* Fe3NiP [Pm-3m]: PBE calculated band gap 0.00 eV
* SnSiS₂Se₂ [#5], +4.5% biaxial (001) strain at constant perpendicular cell length: HSE06@PBE calculated band gap 2.68 eV
* Au₃CsSe₂ [#164], -2.25% biaxial (101̄0) strain at constant perpendicular cell length: GW (G₀W₀@PBE) calculated band gap 1.70 eV
* ordered W₀.₂₅Mo₀.₇₅Te₂ [#25], +1.6% (010) biaxial strain: LDA calculated band gap 0.65 eV
* Ga₃InSe₃S [#156], [112̄0], [0001] shear strain component = +4.5%: PBE0@PBE calculated band gap 1.94 eV
* marcasite-type iron diselenide [#58], +2% biaxial (010) strain at constant perpendicular cell length: GW (G₀W₀@PBE) calculated band gap 0.48 eV; vs expt.: unstrained FeSe2 (Pnnm): band gap 0.9 eV
* vacancy-ordered double perovskite K2PtBr6 [Fm-3m]: PBE calculated band gap 1.14 eV
* beta-platinum diiodide: PBE0@PBE calculated band gap 2.43 eV
* molybdenum diselenide, freestanding sheet: PBE0@PBE calculated band gap 2.84 eV
* BiTi₂LaO₆ [#155], +1.6% biaxial (0001) strain at constant perpendicular cell length: LDA calculated band gap 0.00 eV
* cubic perovskite cesium magnesium fluoride: GW (G₀W₀@PBE) calculated band gap 10.48 eV
* ZrSi2 [Cmcm], +0.5% biaxial strain in the (001) plane: LDA calculated band gap 0.00 eV; vs expt.: unstrained ZrSi2 (Cmcm): band gap 0 eV (metallic, no gap)
* ordered AlSe₀.₅S₀.₅ [#31], external pressure of 2 GPa: HSE06@PBE calculated band gap 2.52 eV
* W₃NbS₈ [#25]: rVV10 calculated band gap 0.00 eV
* CdF2 [P42/mnm]: PBEsol calculated band gap 2.74 eV; vs expt.: CdF2 (Fm-3m): band gap 8.0 eV (approximate value)
* 2H-silicon carbide [#186], +2% (0001) biaxial strain: GW (G₀W₀@PBE) calculated band gap 3.28 eV; vs expt.: unstrained SiC (2H, P63mc): band gap 3.3 eV
* CoNi3Si4 [Pm], +4.5% shear strain between [100] and [010]: PBE calculated band gap 0.00 eV
* copper aluminum telluride [#122]: HSE06 calculated band gap 1.95 eV; vs expt.: band gap 2.06 eV (approximate)
* ordered In₀.₇₅Ga₀.₂₅N [#6]: revPBE (remark: doubtful: so small a gap may close between the k-points) calculated band gap 0.04 eV
* Ga₂ScBN₄ [#156]: PBEsol calculated band gap 2.10 eV
* Al₂InSb₃ [#156]: GLLB-SC calculated band gap 1.13 eV
* 2H-tin(IV) sulfide [#164], +1.2% (0001) biaxial strain: LDA (VWN) calculated band gap 0.91 eV; vs expt.: unstrained SnS2 (P-3m1): optical gap 2.29 eV (300 K, piezoreflectance)
* PbSi₄CGe₄ [#160], external pressure of 6 GPa: rev-vdW-DF2 calculated band gap 0.00 eV
* Sn4SSe4Te3 [Pm]: rVV10 calculated band gap 0.00 eV
* Sn₃HfO₈ [#10], +2.4% (001) biaxial strain: PBE0@PBE calculated band gap 3.86 eV
* aluminum antimonide: r2SCAN+D3(BJ) calculated band gap 1.49 eV; vs expt.: band gap 1.6 eV (sphalerite, 298 K)
* VMoN2 [P-3m1]: r²SCAN calculated band gap 0.00 eV
* zinc-blende gallium(III) nitride, [111] axis strained by +2.25%, remaining dimensions unchanged: GW (G₀W₀@LDA) calculated band gap 2.51 eV; vs expt.: unstrained GaN (zincblende, F-43m): band gap 3.3 eV (0 K)
* GeO, sheet: HSE06@PBE calculated band gap 3.67 eV
* Re₂WS₃Se₃, freestanding sheet, biaxial in-plane strain ε = -1%: HSE06@PBE calculated band gap 0.73 eV
* tungsten disulphide [#194]: LDA calculated band gap 0.81 eV; vs expt.: band gap 1.35 eV (layer-type)
* ordered Mo₀.₅W₀.₅S₂ [#187]: rVV10 calculated band gap 0.75 eV; vs expt.: Mo0.5W0.5S2 (alloy, P63/mmc): band gap 1.4 eV (photoluminescence at ambient conditions)